Computed values

## SnO2 (Pbca)
r2SCAN+SOC results
theoretical band gap: 2.03 eV
measured: SnO2 (tetragonal): band gap 3.6 eV (bulk value)

## Hf₃S₄Se₂ (P31m, trigonal)
r2SCAN+rVV10 results
theoretical band gap: 1.19 eV

## Hg₄SSe₂Te (R3m, rhombohedral), in the unit cell of Cd₄SSe₂Te
DFT (r2SCAN) results
theoretical band gap: 0.00 eV

## CsNaO₄Os (I4̄, tetragonal), -1.5% (100) biaxial strain
DSH results
theoretical band gap: 5.06 eV

## BrLiSZn (P3m1, trigonal)
hybrid DFT (HSE06) results
theoretical band gap: 3.60 eV

## B2 RuAl (Pm-3m), +1.5% shear strain between [001] and [110]
TM results
theoretical band gap: 0.00 eV
measured: unstrained RuAl (Pm-3m): band gap 0 eV (metallic, no gap)

## Hf2ZrTiS4Se4 (P1)
GW (G0W0@HSE06) results
theoretical band gap: 1.18 eV

## AlIn₄P₃Sb₂ (Imm2, orthorhombic), at p = 8 GPa
B3PW91 results
theoretical band gap: 1.50 eV

## Nb2HfC3 (Immm), on the lattice of Nb2TiC3
DFT-PBEsol results
theoretical band gap: 0.00 eV

## HfO₃Sr (Cmcm, orthorhombic), +2% (001) biaxial strain
TPSSh results
theoretical band gap: 5.00 eV
measured: unstrained HfO3Sr (cubic perovskite, Pm-3m): band gap 6.1 eV

## GeN₂Zn (R3̄m, rhombohedral)
DD-RSH-CAM results
theoretical band gap: 2.52 eV
measured: GeN2Zn (Pna21): band gap 3.3 eV (approximate value)

## CuMgSc (I4mm, tetragonal)
DFT (LDA) results
theoretical band gap: 0.00 eV

## Al₃NiW₂ (R3̄m, rhombohedral), under uniaxial strain of -1.5% in the [0001] direction
hybrid DFT (HSE06) results
theoretical band gap: 0.00 eV

## rock salt MgSe
evGW@r2SCAN results
theoretical band gap: 3.45 eV
measured: MgSe (zinc blende, F-43m): band gap 4.05 eV (300 K)

## LuNaO₂ (R3m, rhombohedral)
hybrid DFT (HSE06) results
theoretical band gap: 5.14 eV

## AuInSnZr (Pmmm, orthorhombic)
hybrid DFT (HSE06) results
theoretical band gap: 0.00 eV

## Na₂O₄RbSb (I4̄2m, tetragonal)
DFT-PBEsol results
theoretical band gap: 2.60 eV

## NaAgLiSb (P63mc), +1% biaxial strain in the (0001) plane, other dimensions held
hybrid DFT (HSE06) results
theoretical band gap: 0.37 eV

## Al₄As₄GaP (Imm2, orthorhombic), at p = 1.5 GPa
DD-RSH-CAM results
theoretical band gap: 2.28 eV

## AgAlCd₂Se₄ (I4̄2m, tetragonal)
hybrid DFT (HSE06) results
theoretical band gap: 1.84 eV

## Ga₂Sr (I4₁/amd, tetragonal)
hybrid DFT (HSE06) results
theoretical band gap: 0.00 eV

## Sb2ScAlO6 (R3m), +0.75% shear strain between [1-100] and [0001]
hybrid DFT (HSE06) results
theoretical band gap: 4.39 eV

## KLiSe (P6̄m2, hexagonal), in the unit cell of KLiS
r2SCAN+D3(BJ) results
theoretical band gap: 3.02 eV

## NaRhSe₂ (R3m, rhombohedral)
Hartree-Fock results
theoretical band gap: 7.03 eV